Calculated properties

When a neutral mercury vacancy in Cd3HgSTe2Se (Cm, monoclinic) (32-atom supercell, referenced to the pure elements) is calculated with DFT (PBEsol), the E_f is 1.96 eV.
When Cd2Hg2S3Se(11-20) surface (P3m1, trigonal) (10.7 Å thin film) is calculated with DFT (PBEsol), the EA is 4.44 eV.
We ran GFN1-xTB (tight binding) on Al7GaP2As6 (Imm2, orthorhombic) and found that its bulk modulus K is 67 GPa.
We ran PBEsol+D3(BJ) on the (11-20) surface of Ga2NP (P3m1) (3.5 Å film) and found that its E_vac − E_VBM is 5.44 eV.
When a sheet of CdI2-type FeBr2 (layer count 3) is calculated with rev-vdW-DF2, the work function φ is 5.42 eV.
We ran DFT-LDA on monoclinic CoSb2(001) surface (8.6 Å thin film) (remark: doubtful) and found that its surface energy per unit area is 1.15 J/m².
When ordered Al0.75In0.25N (Cmmm, orthorhombic) is calculated with DFT (PBE), the E_f is -0.68 eV per atom.
We ran DFT (PBE) on D023 ZrAl3 (I4/mmm, tetragonal) and found that its mean atomic volume is 17.5 Å³/atom. When it is measured, the volume is 17.34 Å³/atom (diffraction).
When rutile-type RuO2(100) surface (6.7 Å thin film) is calculated with DFT (PBEsol), the average distance from each atom to its closest neighbor is 1.901 Å, the vertical distance between the film's topmost and bottommost nuclei is 6.350 Å and the minimum distance between any two atoms is 1.887 Å.
When PtNiGeSi (P21/m) is calculated with PET-OMat-S (machine-learned potential), the mean atomic volume is 14.7 Å³/atom.
When ordered Mg0.8Zn0.2O(100) surface (C2/m, monoclinic) (8.6 Å thin film) is calculated with DFT (PBEsol), the average distance from each atom to its closest neighbor is 1.964 Å, the vertical distance between the film's topmost and bottommost nuclei is 7.702 Å and the minimum distance between any two atoms is 1.872 Å.
We ran PET-MAD-S 1.6 (machine-learned potential) on ZrV2N3(10-10) surface (P-3m1, trigonal) (5.2 Å thin film) and found that its surface energy per unit area is 2.29 J/m².
When Mg2SnZn3S3Se3(10-10) surface (P31m, trigonal) (6.0 Å thin film) is calculated with HSE06@PBE, the calculated smallest valence-to-conduction band gap at the same k-point is 2.156 eV.
When the (100) surface of marcasite-type RuTe2 (Pnnm) (13.4 Å film) is calculated with HSEsol, the work function φ is 4.98 eV.
When ordered In0.5Al0.5N(10-10) surface (R-3m, rhombohedral) (5.4 Å thin film) is calculated with rev-vdW-DF2, the calculated band gap is 0.00 eV. Experimentally, In0.5Al0.5N (alloy, wurtzite, P63mc) has an optical gap of 2.56 eV (film, sputtered on sapphire, degenerate n-type 10^20-10^21 cm-3, Burstein-Moss shifted).
When a sheet of Ge2P2Te (P-3m1, trigonal) (layer count 3) is calculated with DFT-LDA (remark: doubtful), the cleavage energy E_cl is 0.47 J/m².
When CoRhAl2(110) surface (P4/mmm, tetragonal) (4.2 Å thin film) is calculated with SevenNet-0 (machine-learned potential), the surface energy per unit area is 2.06 J/m².
When neutral silicon on the nickel site in Ni2SiO4 (Fd-3m, cubic) (supercell of 28 atoms) is calculated with DFT (PBE), the total magnetic moment per cell is 12 μ_B and the largest atomic spin magnetic moment is 1.504 μ_B.
We ran DFT (PBE) on AuCoAs2(11-20) surface (P-3m1, trigonal) (3.8 Å thin film) and found that its calculated band gap is 0.00 eV.
We ran r2SCAN+rVV10 on a neutral Sn vacancy in AuSn2 (Fm-3m) (24-atom cell) and found that its near-Fermi-level density of states (DOS, window half-width ≈ 0.4 eV) is 0.419 states/eV per atom.
When W5Mo (Cmmm, orthorhombic) is calculated with rSCAN, the near-Fermi-level density of states (DOS, window half-width ≈ 0.2 eV) is 0.439 states/eV per atom.
When ordered FeGe0.5Si0.5 (P-6m2, hexagonal) is calculated with DFT (PBEsol), the cell length a is 4.868 Å, the lattice constant c is 7.689 Å, the ρ is 6.706 g/cm3, the average distance from each atom to its closest neighbor is 2.377 Å and the average distance from Ge to its 6 nearest neighbors is 2.425 Å.
When SrCaSn2O6 (Fm-3m, cubic) is calculated with DFT (PBE), the bulk modulus K is 145 GPa.
When a neutral silicon vacancy (next to 3 Ge and 1 Si) in ordered Ge0.25Si0.75 (R3m, rhombohedral) (in the germanium-rich limit, using a cell of 28 atoms) is calculated with SevenNet-0 (machine-learned potential), the E_f is 1.49 eV.